First-principles data

[PET-OMAD-S (machine-learned potential)] ScRh6C2Te2 (Pm): compression modulus = 140 GPa
[SevenNet-l3i5 (machine-learned potential)] ilmenite-type MnSnO3, +0.75% shear strain between [11-20] and [0001] (remark: not the ground state): elastic strain energy = 0.078 meV per atom, stress in shear = 0.267 GPa
[optB88-vdW] 2H-WSe2 (P63/mmc): atomic volume = 21.5 Å³/atom; vs measured: volume = 20.26 Å³/atom (diffraction)
[SCAN] YSc (P-6m2): atomic volume = 28.9 Å³/atom
[HSE06@PBE] Pb4Sn2Nb2O13 (Imm2): theoretical direct gap Eg,dir = 3.116 eV
[r2SCAN] FeInO3 (R32) (remark: not the ground state; doubtful: it includes the strain energy of another functional's geometry): enthalpy of formation = -1.66 eV atom⁻¹
[PBE] HfSnSi2O8 (I-4m2): atomic volume = 11.1 Å³/atom
[MACE-MPA-0 (machine-learned potential)] Ga2Al2AsSb3 (P-4m2): atomic volume = 28.3 Å³/atom
[PBEsol+D3] demicheleite-(Cl) (BiSCl) (Pnma): theoretical electronic band gap = 1.53 eV; vs measured: band gap = 1.89 eV (experimental value quoted from Springer Materials)
[PBE0] ordered In0.25Ga0.75Te (P3m1): theoretical electronic band gap = 1.46 eV
[GFN1-xTB (tight binding)] ordered Ta0.5Nb0.5WSe4 (Pmm2), -0.8% biaxial strain in the (010) plane: atomic volume = 18.2 Å³/atom
[GLLB-SC] GeSiO4 (C2221): average electron effective mass = 0.59 m_0
[PBEsol] ordered LiTa0.5Nb0.5O3 (R3), +0.8% biaxial strain in the (0001) plane: lattice parameter a = 5.168 Å, c = 13.71 Å, ρ = 6.029 g/cc, average nearest-neighbor distance = 1.932 Å, shortest bond length from Li to its first coordination sphere = 2.056 Å, longest Li–X distance (X = first-shell neighbor) = 2.282 Å
[LDA] CdSn5Se6 (Cmm2): density of states within about 0.4 eV of the Fermi energy = 0.225 states/eV per atom
[PBEsol] LaWAs3 (R-3c) (remark: doubtful): density of states within about 0.2 eV of the Fermi energy = 0.449 states/eV per atom
[PBE] cubic CsPbF3: lattice parameter a = 4.899 Å, ρ = 5.607 g/cc, average nearest-neighbor distance = 2.653 Å, shortest interatomic distance involving Pb = 2.450 Å; vs measured: a = 4.775 Å (diffraction), density = 6 g/cm³
[PBE+D3(BJ)] HfTe2 (P-3m1): enthalpy of formation = -0.82 eV atom⁻¹
[PBEsol] Ga (Cmce), -1.2% biaxial strain in the (001) plane: longest Ga–X distance (X = first-shell neighbor) = 2.744 Å, εzz (z normal to the (001) plane) = 0.921 %
[vdW-DF-C09] AuAlTeSe (Pmm2): atomic volume = 24.3 Å³/atom
[PBEsol] Zr5Sn3O (P6_3/mcm): density of states within about 0.4 eV of the Fermi energy = 0.526 states/eV per atom
[MS2] Cu3Co3O8 (R-3m): magnetization M = 0.01 μB per atom
[PBE] VPtTe4 (P2/m), -2.4% biaxial strain in the (001) plane: theoretical electronic band gap = 0.00 eV
[GFN1-xTB (tight binding)] β-tin Ge (I4_1/amd): density of states within about 0.2 eV of the Fermi energy = 0.401 states/eV per atom, Fermi velocity averaged over the Fermi surface = 12.50 10⁵ m/s, G_Hill = 29.49 GPa, E_VRH = 80.57 GPa, energy per atom referenced to the P63/mmc structure = 454.8 meV per atom; vs measured: Ge (Fd-3m): shear modulus = 54.6 GPa, Young's modulus = 128 GPa
[PBEsol] MnS (P63/mmc), +1.12% shear strain between [1-100] and [0001]: magnetization M = 0.00 μB per atom